Simulation summary

Formula, Space group, Functional, Remark, Mean atomic volume [Å3/atom], measured
In3B2Sb3P2, #12, PBEsol, -, 20.7, -
CaCdMn8As4, #10, r2SCAN, "doubtful: the cells may be in different spin or electronic states, so their differences needn't come from the stated change", 18.7, -
PbZnSe2, #12, PET-MAD-S 1.6 (machine-learned potential), -, 24.4, -
BSc3N4, #44, LDA, -, 11.8, -
CoRh2Pd2, #139, optPBE-vdW, doubtful, 14.2, -
Cs2GeF6, Fm-3m, PBEsol, -, 20.0, volume 20.18 Å³/atom (diffraction)
Zn4Ag3, I4/mmm, r2SCAN, -, 15.3, -
Nb6MnIn, Pm-3, PBEsol, -, 17.0, -